{"formula": "Rb₂LaReN₄ (rubidium lanthanum rhenium nitride)", "sg": "I-4, No. 82", "xc": "PET-OMat-S (machine-learned potential)", "remark": "doubtful: it relaxed to a cell whose proportions differ from the given one's by over 8%", "minimum optical phonon frequency ω_min at the Γ point (imaginary modes negative) [cm⁻¹]": -37.09}
{"formula": "CsPbI3", "sg": "Cmcm", "case": "+1.6% biaxial strain in the (001) plane", "xc": "PBEsol", "volume per atom [Å^3/atom]": 45.3, "expt.": "unstrained CsPbI3 (Pnma): volume = 44.51 Å³/atom (295 K, diffraction)"}
{"formula": "intermetallic RuRhNi₃Al₅", "sg": "P4mm, No. 99", "xc": "PET-OMat-S (machine-learned potential)", "volume per atom [Å^3/atom]": 12.7}
{"formula": "intermetallic Zr₄Pt₂NiPd", "sg": "P1, No. 1", "case": "P1 site ordering, fraction of unlike pairs = 56%", "xc": "BEEF-vdW", "remark": "doubtful: it includes the strain energy of another functional's geometry", "total-energy difference E − E(ordered Pm) [meV per atom]": -2.499}
{"formula": "C₇H₈O₂Te", "sg": "P-1, No. 2", "case": "at p = 1 GPa", "xc": "HISS+SOC", "remark": "doubtful", "hole effective mass (harmonic mean over directions) [mₑ]": 1.716}
{"formula": "Na₂SnMoN₄ (sodium tin molybdenum nitride)", "sg": "I-4, No. 82", "xc": "PET-OMat-S (machine-learned potential)", "elastic constant C44 [GPa]": 49.95, "Poisson's ratio ν_H in the Hill approximation": 0.282, "aggregate compressional wave velocity V_P [km s⁻¹]": 5.241, "shear sound speed (polycrystalline) [km s⁻¹]": 2.886, "Debye temperature from elastic constants [K]": 381.2}
{"formula": "intermetallic HfAu₅Zn₄", "sg": "P4/mmm, No. 123", "xc": "MACE-MPA-0 (machine-learned potential)", "enthalpy of formation [eV/atom]": -0.28}
{"formula": "NaIn₂I₃ (sodium indium iodide)", "sg": "Immm, No. 71", "xc": "PBEsol", "incompressibility [GPa]": 18}
{"formula": "intermetallic MoNi₄Pd₂Zn", "sg": "P-4m2, No. 115", "xc": "PBEsol", "D(E) averaged from about 0.2 eV below to about 0.2 eV above E_F [states/eV per atom]": 0.463}
{"formula": "MgV2O6", "sg": "C2/m", "xc": "SCAN", "enthalpy of formation [eV/atom]": -2.69, "expt.": "formation enthalpy = -2.536 eV/atom (298 K)"}
{"formula": "intermetallic BaPtHgGa₂", "sg": "I-4m2, No. 119", "xc": "PET-OMat-S (machine-learned potential)", "incompressibility [GPa]": 49}
{"formula": "intermetallic UCo₂", "sg": "Fd-3m, No. 227", "xc": "PBEsol", "lattice parameter along the a axis [Å]": 6.815, "density ρ [g/cc]": 14.94, "mean nearest-neighbour distance [Å]": 2.548, "expt.": "a = 7.002 Å (MgCu2 type), density = 13.83 g/cm³ (C15)"}